crystal & symmetry & case & observed & theory & volume [Å³/atom] \\
\hline
trigonal Ni2NBr & P3m1 & at 15 GPa & - & PET-MAD-S 1.6 (machine-learned potential) & 12.6 \\
trigonal TaReS3Te & P3m1 & - & - & PBE+D3(BJ) & 19.8 \\
orthorhombic ScB3N4 & Imm2 & - & - & LDA & 9.7 \\
trigonal LaAl2Ge2 & P-3m1 & - & volume = 22.43 Å³/atom (diffraction) & PBE & 23.0 \\
Sr2TiSnO6 & P4/mbm & - & - & optB88-vdW & 12.8 \\
BaZrNi8Sn2 & Cmmm & -1.5% uniaxial strain along [100] & - & MACE-MPA-0 (machine-learned potential) & 15.7 \\
monoclinic ScBN2 & C2/m & biaxial ε∥ = -2.4%, (001) plane & - & SevenNet-l3i5 (machine-learned potential) & 9.4 \\
rock-salt InN & Fm-3m & - & InN (P63mc): volume = 15.39 Å³/atom (diffraction) & optB88-vdW & 13.0 \\
monoclinic ordered WS0.75Se1.25 & Pm & - & - & GFN1-xTB (tight binding) & 18.0 \\
monoclinic HfO2 & - & - & volume = 11.53 Å³/atom (diffraction) & PBE & 11.6 \\
hexagonal NiS & - & - & volume = 13.71 Å³/atom (300 K, diffraction) & rSCAN & 13.1 \\
orthorhombic Sn2GeC7 & Imm2 & - & - & PET-OMat-S (machine-learned potential) & 11.9 \\
hexagonal AlB7N8 & P-6m2 & - & - & PBE+D3(BJ) & 9.7 \\
orthorhombic Ti2NbMoSi4 & Pmm2 & - & - & vdW-DF-cx & 14.9 \\
orthorhombic KCoGeO4 & Pna21 & - & - & PBE+U & 16.4 \\
anatase-type SnO2 & I41/amd & uniaxial [001] strain of +2% & unstrained SnO2 (P42/mnm): volume = 11.91 Å³/atom (diffraction) & PBE+D3 & 14.0 \\
SiGe & Pmm2 & +1.5% biaxial strain in the (001) plane & - & r2SCAN & 21.9 \\
chalcopyrite LiGaTe2 & I-42d & - & - & PBE & 30.8 \\
corundum-type In2O3 & - & - & volume = 12.61 Å³/atom (diffraction) & SevenNet-0 (machine-learned potential) & 13.3 \\
trigonal ScCu2GaO4 & P-3m1 & uniaxial [0001] strain of +1.6% & - & PBE+U & 12.4 \\
hexagonal NiTe & - & - & volume = 18.15 Å³/atom (diffraction) & PBEsol & 17.7 \\
monoclinic ordered Hf0.5Zr0.25Ti0.25O2 & Pm & - & - & PBEsol & 11.0 \\
hexagonal VReS2Te2 & P-6m2 & biaxial ε∥ = +3%, (0001) plane & - & PBE+D3(BJ) & 19.6 \\
orthorhombic Mn2CoNi & Pmmm & biaxial ε∥ = +2%, (001) plane & - & MEAM (force field) & 11.8 \\